Task: estimate the DFT-r2SCAN result for Ir3Rh2 (I4/mmm).
Answer: magnetic moment 0.0 Bohr magnetons per atom

Q: What does r2SCAN+rVV10 give for CH4S6 (R3)?
A: The mean atomic volume is 18 Å³ per atom.

Task: estimate the DFT-r2SCAN result for WTiC2(10-14) surface (R-3m).
Answer: workfunction 3.8 eV

Task: estimate the DFT-r2SCAN result for Hg2Co2TiHf2 (I4/mmm).
Answer: largest atomic magnetic moment 1.34 Bohr magnetons, saturation magnetization 0.20 T, absolute DOS spin polarization at E_F 26 % and energetic preference for ferromagnetism over the lowest-lying alternative ordering 12 meV per magnetic atom

Task: estimate the DFT-r2SCAN result for MnZrP (Pnma).
Answer: shear modulus 111 GPa and modulus of elasticity 271 GPa

Task: estimate the PBE0 result for Zr5Y2O13 (P1).
Answer: calculated bandgap energy 6.5 eV

Q: What does DFT-r2SCAN give for AlTaZr2C2 (P63/mmc)?
A: The B_0 is 169 GPa.

Q: What does DFT-PBEsol give for Rh2TiGa (P4/mmm)?
A: The mass density is 9.66 g/cm3 and the DOS at the Fermi level is 0.67 per eV per atom.

Task: estimate the r2SCAN+rVV10 result for Al2BaTe4 (P2/m).
Answer: mean atomic volume 35 Å³ per atom
In experiments on Al2BaTe4 (P4/nbm), the volume is 34.77 Å³/atom (diffraction).

Task: estimate the DFT-PBEsol result for inverse perovskite InLa3N(211) surface.
Answer: workfunction 2.6 eV

Task: estimate the DFT-HSE06 result for GaZn3NaSe5 (P213).
Answer: calculated minimum vertical gap between the valence and conduction bands 2.34 eV

Task: estimate the DFT-r2SCAN result for ULaO4 (I41/amd).
Answer: mass density 8.83 g/cm3, decomposition energy (negative if stable) 70 meV/atom and E_coh 7.14 eV per atom

Task: estimate the DFT-r2SCAN result for NiFe3P3 (Pnma).
Answer: largest atomic magnetic moment 1.70 Bohr magnetons, saturation magnetization 0.00 T, absolute DOS spin polarization at E_F 0.00 % and energetic preference for ferromagnetism over the lowest-lying alternative ordering -62 meV per magnetic atom

Task: estimate the r2SCAN+U result for Co7NaF16 (I422) (remark: the magnetic order is undecided).
Answer: largest atomic magnetic moment 2.77 Bohr magnetons, saturation magnetization 0.17 T, absolute DOS spin polarization at E_F 42 % and energetic preference for ferromagnetism over the lowest-lying alternative ordering -9.1 meV per magnetic atom

Q: What does r2SCAN+rVV10 give for B2 barium selenide?
A: The magnetic moment is 0.0 Bohr magnetons per atom.

Task: estimate the DFT-r2SCAN result for CoMnTi(130) surface (Cmcm).
Answer: surface energy 2.4 J/m^2

Q: What does r2SCAN+U+rVV10 give for copper germanate (Pmmn)?
A: The mean atomic volume is 13 Å³ per atom.
In experiments on CuGeO3 (Pmma), the volume is 11.95 Å³/atom (diffraction).

Task: estimate the DFT-r2SCAN result for a neutral Mg vacancy (V_Mg) in PtNi3Mg2 (P63/mmc).
Answer: change in total cell magnetization due to one vacancy 1.34 Bohr magnetons

Q: What does DFT-HSE06 give for Be2Y2SiO7 (P21)?
A: The calculated bandgap energy is 6.2 eV.

Q: What does DFT-r2SCAN give for In2Ag3Mn(01-11) surface (P-3m1)?
A: The surface energy is 0.8 J/m^2.

Task: estimate the DFT-r2SCAN result for WLuN3 (C2/c) (spin polarization neglected).
Answer: formation enthalpy -1.2 eV per atom

Q: What does DFT-r2SCAN give for Ti21Y6C26 (Fm-3m)?
A: The mean atomic volume is 11 Å³ per atom.

Task: estimate the DD-r2SCANH result for Si4B4O7N4H2 (Pm).
Answer: calculated bandgap energy 8.1 eV

Task: estimate the DFT-r2SCAN result for CuV2O6 (Pbcn).
Answer: largest atomic magnetic moment 0.67 Bohr magnetons, saturation magnetization 0.00 T and energetic preference for ferromagnetism over the lowest-lying alternative ordering -1 meV per magnetic atom
When CuV2O6 (P-1) is measured, the ordered moment is 0.72 μB (for Cu, assuming one of two possible magnetic structures, extrapolated to 0 K, by neutron diffraction, on a powder).

Q: What does DFT-r2SCAN give for the (111) surface of MgZnSnIrSbO8 (P212121) (remark: may be polar)?
A: The surface energy is 1.2 J/m^2.

Task: estimate the DFT-r2SCAN result for Al4Th2CsSi6 (P-3m1).
Answer: formation enthalpy -0.3 eV per atom

Q: What does r2SCAN+D4 give for Rh2TiTe7 (Pmmn)?
A: The formation enthalpy is -0.5 eV per atom.

Task: estimate the DFT-r2SCAN result for Pt8Hf (I4/mmm).
Answer: magnetic moment 0.0 Bohr magnetons per atom

Task: estimate the DFT-PBEsol result for the (111) surface of NbInAl2 (I4/mmm).
Answer: workfunction 4.2 eV

Task: estimate the the study of a defect in HSE06 (with r2SCAN+rVV10's lattice and size correction) result for H at an interstitial site (H_i) in VO10N3 (P21/c).
Answer: ionisation energy of the defect's deepest level with respect to the nearer band edge (HSE06) 1.66 eV, depth of the hydrogen interstitial donor level below the conduction band edge, from HSE06 3.18 eV and HSE06 formation energy of H_i⁺ at the VBM (H2 gas reference) -1.96 eV

Task: estimate the DFT-r2SCAN result for B20 rhodium silicide(110) surface.
Answer: surface energy 1.6 J/m^2

Task: estimate the DFT-r2SCAN result for Mg2SiO4 (Pmma).
Answer: r2SCAN-calculated ε_inf 2.86